Mg$_{2}$Zn$_{3}$Se$_{4}$Te (space group R3m), -2.4% uniaxial strain along [1-100] by PBEsol → computed band gap 0.36 eV
PbZn$_{3}$SeTe$_{3}$ (space group Pmm2) by EV93 → average ε$_{∞}$ 7.971, static refractive index n(0) averaged over directions 2.823
MgNi$_{2}$In (space group P4/mmm) by PBEsol → electron-phonon resistivity at 300 K 7.5 μΩ-cm
Na$_{2}$CdSTe (space group P3m1), +1.12% shear strain between [1-100] and [0001] by DD-r2SCANH → computed band gap 2.82 eV
Cu$_{2}$YGaS$_{4}$ (space group I-4) by PBEsol → arithmetic mean of the Voigt and Reuss shear moduli 13.41 GPa, modulus of elasticity (Hill average) 38.05 GPa, elastic constant C$_{11}$ 89.57 GPa, elastic constant C$_{12}$ 68.71 GPa, elastic constant C$_{13}$ 71.36 GPa
Ti$_{2}$W$_{7}$ (space group P-3m1) by r2SCAN → ρ$_{ab}$ (phonon-limited, 300 K) 8.777 μΩ-cm, c-axis resistivity due to electron-phonon scattering at room temperature 13.16 μΩ-cm, λ$_{ep}$ 0.338, electron mean free path (EMFP) at room temperature 9.622 nm
Pd$_{6}$Ag$_{2}$B (space group Fm-3m) by optB86b-vdW → cell volume per atom 14.7 A^3/atom
CdAlGaSe$_{3}$Te (space group P1), -1.5% biaxial strain in the (100) plane by PET-MAD-S 1.6+D3(BJ) (machine-learned potential) → strain energy 2.928 meV atom⁻¹, mean in-plane stress (negative in compression) -1.161 GPa
PbGe$_{5}$ (space group P3m1) by PBEsol (remark: metallic, and in good metals electrons carry most of the heat; the lattice part leaves out scattering by electrons, so may be too high) → lowest zone-centre optic mode frequency (negative when imaginary) 33.17 cm-1, isotropic average of the lattice thermal conductivity tensor at room temperature 7.557 W m-1 K-1, phonon thermal conductivity κ$_{ph}$ in the plane normal to c at room temperature 8.768 W m-1 K-1, Tr(κ$_{L}$)/3 at room temperature with zero isotopic mass variance 7.897 W m-1 K-1
ilmenite-type MnNiO$_{3}$ (space group R-3), -3% biaxial strain in the (0001) plane, other dimensions held by PET-OMat-S (machine-learned potential) (remark: without LO-TO splitting) → highest Γ-point phonon frequency 686 cm-1
In2GaAlSb3As (space group P1), +2% biaxial strain in the (001) plane, other dimensions held by r2SCAN (remark: without LO-TO splitting) → highest Γ-point phonon frequency 307 cm-1
CaScTaIr$_{2}$ (space group I-4m2) by PBEsol → ρλ figure of merit for basal-plane transport 24.70 10⁻¹⁶ Ω m², c-axis resistivity scaling figure of merit (ρ$_{0λ}$) 16.22 10⁻¹⁶ Ω m², Hill-averaged Poisson ratio 0.377, longitudinal sound velocity v$_{l}$ (polycrystalline) 4.170 km/s, speed of sound (shear waves, polycrystal) 1.850 km/s, Debye temperature (elastic) 227.1 K
CdMg4O5 (space group I-4m2) by evGW0@r2SCAN → computed lowest direct bandgap 3.925 eV
Ti$_{3}$C$_{2}$N (space group P-3m1), +0.8% uniaxial strain along [1-100] by PBEsol → D(E) averaged from about 0.2 eV below to about 0.2 eV above E$_{F}$ 0.235 states/eV per atom, strain energy 0.953 meV atom⁻¹, uniaxial stress (tension positive) 3.915 GPa
TiSi2-type titanium digermanide, +1% biaxial strain in the (001) plane by PET-MAD-S 1.6 (machine-learned potential) → cell volume per atom 16.2 A^3/atom [measured: unstrained TiGe2 (Fddd): volume 15.97 Å³/atom (diffraction)]
MgAg2SiSe4 (space group I-42m), +1.5% uniaxial strain along [001] by HSE06 (remark: without LO-TO splitting) → highest Γ-point phonon frequency 423 cm-1